Calculated properties

[DFT-LDA] CaBiO2Cl [P21/m], (010) surface, 10.2 Å film: ionization potential (IP) = 5.9 eV
[DFT-LDA] trigonal ordered ZnGeTe₀.₂₅Se₀.₇₅ [P3m1]: N(E) within ~0.4 eV of EF = 0.343 states/eV per atom
[r2SCAN+SOC] tetragonal Ta₂Si [I4/mcm], Re dopant on a Si site (ReSi), 1 in 8: ΔE_sub = 2.0 eV
[GGA-PBEsol] Cd2Hg2Zn3Te7 [Cm], neutral Te vacancy (site 5 of 7), 42-atom cell, from the pure elements: formation enthalpy = 1.7 eV
[r²SCAN] FeIr3 [Pm-3m], Cd substituting for Fe, 1 in 8 (remark: doubtful): ΔE_sub = 1.5 eV
[r2SCAN+rVV10] WMo3Se6Te2 [Cm], As substituting for Se (site 1 of 3), 1 in 12: unit-cell parameter a = 6.743 Å, lattice parameter b = 26.45 Å, lattice parameter c = 3.373 Å, ⟨d⟩ from the doped site to its 3 NNs = 2.526 Å, change in average atomic volume = -1.069 %
[MEAM (force field)] body-centered cubic V, (112̄0) face, 10.7 Å film: surface formation energy = 2.6 J m-2; vs measured: V (bcc, Im-3m): mean surface energy = 2.5 J/m²
[HSE] orthorhombic BaY₂NiO₅ [Immm], (100) face, 3.7 Å film (remark: not the ground state): computed band-gap energy = 3.5 eV; vs measured: bulk BaY2NiO5 (Immm): band gap = 2.3 eV (photoemission and inverse photoemission)
[PBEsol+DMFT] orthorhombic Ca₂CuO₃ [Immm], (100) face, 4.8 Å film: largest persistent d-electron local moment in the paramagnet = 0.172 Bohr magnetons, max. instantaneous d moment = 0.847 Bohr magnetons, quasiparticle mass renormalization = 1.687
[HSE] Ba2OsH6 [Fm-3m], (111) surface, 18.4 Å film: surface formation energy = 0.4 J m-2
[GGA-PBEsol] Ba2AgZn3Sn4 [P-4m2], neutral Sn vacancy (site 3 of 3), 30-atom cell, from the pure elements: formation enthalpy = 1.9 eV
[HSE12] monoclinic La₃In₂Ga₂ [C2/m], (010) face, 8.3 Å film: work function Φ = 3.1 eV
[HSEsol] rhombohedral Ta₅V₂C₇ [R3̄m], P dopant on a C site (P_C) (site 4 of 4), 14.3% P: N(E) within ~0.4 eV of EF = 0.328 states/eV per atom
[HSE] rhombohedral ZrTa₂Ir₂Ga₂ [R3̄m], neutral Ir antisite on the Ta site (IrTa), 28-atom cell, from the pure elements (remark: doubtful: it includes the strain energy of another functional's geometry): formation enthalpy = 0.2 eV
[GGA-PBEsol] Zn3Ga2Sn3N8 [P-4]: c33 = 209.5 GPa, c44 = 106.1 GPa, Poisson's ratio from the Hill-averaged bulk and shear moduli = 0.299
[r2SCAN+SOC] orthorhombic Pt₃Sn₂ [Cmcm], Cd dopant on a Sn site (CdSn) (7-fold site), 1 in 12: N(E) within ~0.4 eV of EF = 0.389 states/eV per atom